Q: What does G0W0 from r2SCAN give for boron thiophosphate (BPS4) (I-4) (start: r²SCAN)?
A: The least direct gap by G0W0 from r2SCAN is 3.83 eV and the excess of the least direct gap over the band gap by G0W0 from r2SCAN is 0.00 eV.
Measurements on BPS4 (alloy, Ibam) find a band gap of 3.3 eV (UV-vis-NIR spectroscopy).

Q: What does G0W0 from r2SCAN give for CsIrS2 (R-3m) (start: r²SCAN)?
A: The least direct gap by G0W0 from r2SCAN is 2.31 eV and the excess of the least direct gap over the band gap by G0W0 from r2SCAN is 0.21 eV.

Q: What does G0W0 from r2SCAN give for TaHfZn3N5 (P21) (start: r²SCAN)?
A: The least direct gap by G0W0 from r2SCAN is 4.10 eV and the excess of the least direct gap over the band gap by G0W0 from r2SCAN is 0.50 eV.

Task: estimate the G0W0 from r2SCAN result for YBiTe3 (R-3m) (start: r²SCAN).
Answer: least direct gap by G0W0 from r2SCAN 1.53 eV and excess of the least direct gap over the band gap by G0W0 from r2SCAN 0.28 eV

Q: What does G0W0 from r2SCAN give for calcium iron hydride (Ca2FeH6) (Fm-3m) (start: r²SCAN)?
A: The least direct gap by G0W0 from r2SCAN is 3.05 eV and the excess of the least direct gap over the band gap by G0W0 from r2SCAN is 0.00 eV.

Task: estimate the G0W0 from r2SCAN result for Mg2K3F7 (I4/mmm).
Answer: least direct gap by G0W0 from r2SCAN 11.67 eV and excess of the least direct gap over the band gap by G0W0 from r2SCAN 0.20 eV

Task: estimate the G0W0 from r2SCAN result for Cd3SbI3 (Amm2) (start: r²SCAN).
Answer: least direct gap by G0W0 from r2SCAN 1.74 eV and excess of the least direct gap over the band gap by G0W0 from r2SCAN 0.00 eV

Q: What does G0W0 from r2SCAN give for magnesium sulfide (MgS) (F-43m)?
A: The least direct gap by G0W0 from r2SCAN is 5.59 eV and the excess of the least direct gap over the band gap by G0W0 from r2SCAN is 0.00 eV.